When orthorhombic MnCoSi (+1% uniaxial strain along [010]) is calculated with TM, the DOS within ~0.4 eV of EF is 0.474 states/eV per atom, the spin polarization near the Fermi level is -29.64 % and the maximum atom-resolved spin moment is 3.125 Bohr magnetons. In experiments on unstrained MnCoSi (Pnma), the ordered moment is 2.2 μB (for Mn, roughly, in the non-collinear state). When Au6Sn2Bi3Sb (space group Amm2) (+0.8% uniaxial strain along [001]) is calculated with HSE12, the DOS within ~0.4 eV of EF is 0.350 states/eV per atom. We ran r2SCAN on Co7Ni5 (space group Pmm2) (+1% uniaxial strain along [001]) and found that its DOS within ~0.4 eV of EF is 0.966 states/eV per atom, its spin polarization near the Fermi level is -73.73 % and its maximum atom-resolved spin moment is 1.903 Bohr magnetons. We ran r2SCAN+rVV10 on Zr2Ni12Si7 (space group P-3) and found that its DOS within ~0.4 eV of EF is 0.496 states/eV per atom.